First-principles data

PBEsol+D3 gives a nanosheet of brucite MgH₂O₂ (space group P3̄m1) (1L nanosheet) an energy of cleavage of 1.10 J m-2.
PBE+D3 predicts that a nanosheet of monoclinic BiSbTe₃ (space group P2/m) (1L nanosheet) has an electron affinity χ of 4.25 eV.
rigid-ion Morse (force field) predicts that TiGeO4 (space group Cmmm) has an atomic volume of 9.9 Å^3/atom.
r2SCAN meta-GGA predicts that a (001)-oriented slab of SrTe (ca. 13 Å thick, outermost strontium exchanged for barium) has a mean NN distance of 3.352 Å, a thickness d from the bottommost to the topmost atom of 10.28 Å and a distance from a substituted site to the nearest host atom in the film of 3.352 Å.
MEAM (force field) gives MnFeNi (space group I4mm) (remark: without LO-TO splitting) a highest-frequency Γ mode without LO–TO splitting of 245 cm-1.
DFT-LDA gives MgFeF4 (space group Cmmm) a computed band gap Eg of 0.00 eV.
HSEsol predicts that a (0001)-oriented surface of 4H-Ge (hydrogen-terminated film, 6.7 Å thick) has a computed minimum direct band gap of 1.218 eV.
DFT-LDA predicts that a Bi dopant on a Si site (next to 4 Pd, 2 Pt and 2 Si) in orthorhombic PdPtSi₂ (space group Pmc2₁) (1 of 16 replaced) has a substitution energy of 2.16 eV.
rigid-ion Morse (force field) predicts that orthorhombic ordered Sn₀.₇₅Si₀.₁₂₅Ge₀.₁₂₅O₂ (space group Immm) has a G_VRH of 125.3 GPa, a VRH Young's modulus of 318.4 GPa, a frequency of the highest optical mode at Γ in the computed cell of 899.5 cm-1 and an energy of mixing ΔE_mix (reference states: Sn₃GeO₈ and Sn₃SiO₈, both in space group Cmmm) of 1.159 meV atom⁻¹.
rev-vdW-DF2 gives tetragonal ordered MnSe₀.₅Te₀.₅ (space group P4mm) a computed band gap Eg of 0.00 eV. Experiment gives MnSe0.5Te0.5 (alloy, P63mc) a band gap of 2.7 eV (film, UV-visible optical transmission).
HSE06@PBE gives a neutral Se monovacancy (site 1 of 3) in monoclinic ordered SnS₁.₂₅Se₀.₇₅ (space group Pm) (24-atom simulation cell) a computed maximum bandgap in the neighbourhood of the Fermi energy of 0.726 eV and a computed HOMO-LUMO gap of 0.726 eV. When undoped SnS1.25Se0.75 (alloy, P-3m1) is measured, the optical gap is 1.71 eV (300 K, piezoreflectance).
DFT (PBE) gives a (112̄0)-oriented surface of trigonal ordered In₀.₅Ga₀.₅Sb (space group P3m1) (6.8 Å thick film) an ionization potential of 4.89 eV.
DFT-LDA gives a sheet of WCrO6 (space group P4/n) (2 layers) (remark: doubtful) an electron affinity χ of 8.56 eV.
DFT (PBEsol) gives the (11-20) surface of CaCdZnSb2 (space group P3m1) (4.5 Å film) an ionization potential of 4.70 eV.
DFT (PBEsol) gives Ga3Al2P5 (space group R3m) a computed band gap Eg of 1.37 eV.
DFT (PBEsol) gives a sheet of HfSe3 an ionization potential of 5.17 eV.
HSE06+D3(BJ) predicts that a (112̄0)-oriented surface of rhombohedral Al₄C₃ (5.0 Å thick film) has an electron affinity χ of 4.17 eV.
r2SCAN meta-GGA predicts that alpha-VNaO₃ has a computed minimum direct band gap of 3.626 eV. Experimentally, it has a band gap of 3.1 eV (powder, 295 K, diffuse reflectance).
MACE-MPA-0 (machine-learned potential) predicts that a (112̄0)-oriented surface of trigonal Zn₂CdO₃ (space group P3m1) (8.4 Å thick film) has a surface energy of 0.69 J m-2.
DFT (PBE) gives a sheet of Sb2Se2Te an ionization potential of 5.53 eV.
DFT-LDA predicts that a nanosheet of 1T-PtSe₂ (3-layer stack) (remark: doubtful) has a density of states within about 0.2 eV of the Fermi energy of 0.175 states/eV per atom.
DFT (PBE) gives neutral Ga on the Sb site (site 1 of 5) in rhombohedral ordered Ga₀.₆In₀.₄Sb (space group R3m) (30-atom host supercell, chemical potentials taken from the elemental phases) (remark: doubtful: it includes the strain energy of another functional's geometry) an E_form of 0.85 eV.
DFT (PBE) gives a (100)-oriented surface of monoclinic Ni₂Fe₃ (space group C2/m) (11.6 Å thick film) a surface energy of 2.09 J m-2.
DFT (PBEsol) predicts that a Mo dopant on a Ta site in rhombohedral ordered LiTa₀.₅Nb₀.₅O₃ (space group R3) (1 of 4 replaced) has a lattice parameter a of 5.128 Å, a unit-cell parameter c of 13.76 Å, a ⟨d⟩ from the doped site to its 6 NNs of 1.955 Å and a change in average atomic volume of -0.405 %.